At the DFT (r2SCAN) level, monoclinic Pt2NiCu3 (C2/m) shows a cell parameter a of 8.595 angstrom, a unit-cell parameter b of 2.676 angstrom, a c lattice constant of 7.264 angstrom, a mass density of 13.92 g cm⁻³, an average distance from each atom to its closest neighbor of 2.548 angstrom and a β angle of the conventional unit cell of 114.1 degrees.
At the DFT (r2SCAN) level, monoclinic Cd3Hg2ZnTe6 (Cm) (-3% biaxial strain in the (001) plane) shows a cell parameter a of 19.37 angstrom, a unit-cell parameter b of 4.451 angstrom, a c lattice constant of 9.438 angstrom, a mass density of 6.576 g cm⁻³, an average distance from each atom to its closest neighbor of 2.750 angstrom and a smallest first-neighbour distance of zinc of 2.640 angstrom.
According to DFT (r2SCAN), monoclinic Sr2SnO4 (distrontium stannate) (P21/c) (+1.6% uniaxial strain along [010]) has a cell parameter a of 6.112 angstrom, a unit-cell parameter b of 7.602 angstrom, a c lattice constant of 11.05 angstrom, a mass density of 5.103 g cm⁻³, an average distance from each atom to its closest neighbor of 2.114 angstrom and a smallest first-neighbour distance of oxygen of 1.945 angstrom.
At the r2SCAN+D3(BJ) level, SbP5 (Cm) (-4.5% biaxial strain in the (001) plane) shows a cell parameter a of 12.55 angstrom, a unit-cell parameter b of 3.330 angstrom, a c lattice constant of 5.662 angstrom, a mass density of 3.997 g cm⁻³, an average distance from each atom to its closest neighbor of 2.270 angstrom and a smallest first-neighbour distance of antimony of 2.504 angstrom.
Experiment gives NiTiO3 (R-3) a = 5.03, c = 13.784 Å (295 K, powder X-ray diffraction) and a density of 5.08 g/cm³. According to hybrid DFT (HSE06), ilmenite nickel titanium trioxide (R-3) has a cell parameter a of 5.025 angstrom, a c lattice constant of 13.80 angstrom, a mass density of 5.103 g cm⁻³ and an average distance from each atom to its closest neighbor of 1.897 angstrom.
At the hybrid DFT (HSE06) level, monoclinic GaAl3P2Sb2 (Cm) (+1% biaxial strain in the (001) plane) shows a cell parameter a of 13.83 angstrom, a unit-cell parameter b of 4.146 angstrom, a c lattice constant of 7.064 angstrom, a mass density of 3.804 g cm⁻³, an average distance from each atom to its closest neighbor of 2.457 angstrom and a smallest first-neighbour distance of antimony of 2.586 angstrom.
At the r2SCAN+D3(BJ) level, PtNb2Se6 (C2/m) (-0.8% biaxial strain in the (010) plane) shows a cell parameter a of 12.44 angstrom, a unit-cell parameter b of 3.391 angstrom, a c lattice constant of 10.34 angstrom, a mass density of 7.275 g cm⁻³, an average distance from each atom to its closest neighbor of 2.521 angstrom and a smallest first-neighbour distance of selenium of 2.444 angstrom.
According to DFT-PBEsol, orthorhombic LaPtAlGe (Cmcm) has a cell parameter a of 4.299 angstrom, a unit-cell parameter b of 17.87 angstrom, a c lattice constant of 4.304 angstrom, a mass density of 8.710 g cm⁻³ and an average distance from each atom to its closest neighbor of 2.669 angstrom.